Computed values

Experiment gives SiO2 (amorphous, fused silica) a band gap of 9.0 eV (298 K). According to DFT-LDA, beta-tridymite SiO2 has a calculated band gap of 5.30 eV. At the r²SCAN level, orthorhombic AlB3As4 (Pmm2, no. 25) shows a calculated band gap of 0.24 eV. According to PBE+U, monoclinic TaNb2VO10 (Pm, no. 6) has a calculated band gap of 1.72 eV. At the revTPSS level, cubic Sr2CoWS6 (Fm-3m, no. 225) (at 8 GPa) shows a calculated band gap of 0.00 eV. At the DFT-LDA level, orthorhombic MnPtNi2 (Pmm2, no. 25) (-2% biaxial strain in the (001) plane) shows a calculated band gap of 0.00 eV. At the HSE06@PBE level, trigonal Mg8S5Se3 (P3m1, no. 156) shows a calculated band gap of 3.63 eV. According to r²SCAN, orthorhombic Sc3Co2Ge3 (Cmcm, no. 63) (-1% biaxial strain in the (001) plane) has a calculated band gap of 0.00 eV. Experimentally, unstrained AuSn (B8_1, P63/mmc) has a band gap of 0 eV (a metal, no gap). According to GGA-PBEsol, δ-AuSn (P63/mmc) (+3% shear strain between [0001] and [11-20]) has a calculated band gap of 0.00 eV. At the HSE level, orthorhombic HfTi2VS8 (Pmmm, no. 47) (+2% biaxial strain in the (100) plane) shows a calculated band gap of 0.00 eV. According to GW (G0W0 from PBE), GeSi3 (P21/m) (at 1.5 GPa) has a calculated band gap of 0.75 eV. According to GGA-PBEsol, La2ScFeO6 (P4/mmm) (on the lattice of La2ScAlO6) has a calculated band gap of 0.00 eV. Experiment gives unstrained Sn2S3 (Pnma) a band gap of 1.14 eV (powder, optical measurement). At the HSE level, ottemannite Sn2S3 (Pnma, no. 62) (+0.75% shear strain between [010] and [001]) shows a calculated band gap of 1.09 eV. At the GGA-PBEsol level, stannite Cu2CoSnSe4 (+1.2% biaxial strain in the (110) plane) shows a calculated band gap of 0.00 eV. According to GGA-PBEsol, orthorhombic KFeHf2O6 (Amm2, no. 38) (remark: doubtful) has a calculated band gap of 0.44 eV. At the HSE06@PBE level, trigonal GaAlB2N4 (P3m1, no. 156) shows a calculated band gap of 4.23 eV. In experiments on unstrained Ba2ZrTiO6 (alloy, Pm-3m), the band gap is 3.3 eV (diffuse reflectance). At the LDA+U+SOC level, cubic Ba2ZrTiO6 (Fm-3m, no. 225) (+1.6% biaxial strain in the (110) plane) shows a calculated band gap of 2.55 eV. According to r²SCAN, rhombohedral Pb2Cd2SnTe5 (R3m, no. 160) (+1.5% biaxial strain in the (0001) plane, other dimensions held) has a calculated band gap of 0.00 eV. According to HSE, a two-dimensional structure of HfS2 (on the lattice of HfSe2) has a calculated band gap of 2.53 eV. At the HSE level, orthorhombic MgCoF4 (Cmmm, no. 65) shows a calculated band gap of 4.99 eV. Experimentally, unstrained BaTiO3 (P4mm) has a band gap of 3.3 eV. At the GGA-PBE level, orthorhombic BaTiO3 (+1.5% biaxial strain in the (001) plane, other dimensions held) shows a calculated band gap of 2.39 eV. According to GGA-PBEsol, orthorhombic CdCuSSe (Pmm2, no. 25) has a calculated band gap of 0.00 eV. At the revTPSS level, monoclinic Fe3Co2Pt (P2/m, no. 10) shows a calculated band gap of 0.00 eV. According to HSEsol, cubic FeSe (Fm-3m, no. 225) (remark: not the ground state) has a calculated band gap of 0.00 eV. At the GGA-PBEsol level, cubic SrZn13 (Fm-3c, no. 226) shows a calculated band gap of 0.00 eV. Experiment gives Si0.5Ge0.5 (alloy, amorphous) an optical gap of 1.43 eV (film, hydrogenated a-Si,Ge:H, about 50 at.% Ge, magnetron sputtered, Tauc plot). At the GW (G0W0 from LDA) level, wurtzite SiGe (P63mc) shows a calculated band gap of 0.82 eV. At the PBE0@PBE level, alpha-CaAlF5 (C2/c) (+4.5% shear strain between [001] and [010]) shows a calculated band gap of 10.17 eV. According to r2SCAN+rVV10, orthorhombic Ti3Mo5N8 (Pmm2, no. 25) (+3% uniaxial strain along [001], other dimensions held) has a calculated band gap of 0.00 eV. At the GGA-PBEsol level, monoclinic Hf2ZrTiN4 (P2/m, no. 10) (+2% biaxial strain in the (001) plane, other dimensions held) shows a calculated band gap of 0.00 eV. At the HSE level, monoclinic Y2TaNbO8 (C2, no. 5) (+1.5% uniaxial strain along [001], other dimensions held) shows a calculated band gap of 5.21 eV. In the lab, Ga0.75Al0.25As (alloy, F-43m) shows a band gap of 1.81 eV (film, 300 K, direct, reflectivity). According to GW (G0W0 from PBE), luzonite Ga3AlAs4 (at 4 GPa) has a calculated band gap of 1.71 eV. When ZnTe (F-43m) is measured, the band gap is 2.39 eV (2 K). According to BLYP+D3(BJ), ZnTe (P6222) has a calculated band gap of 0.70 eV. According to optB88-vdW, tetragonal K3BaSe2Cl (P4/mmm, no. 123) has a calculated band gap of 0.77 eV.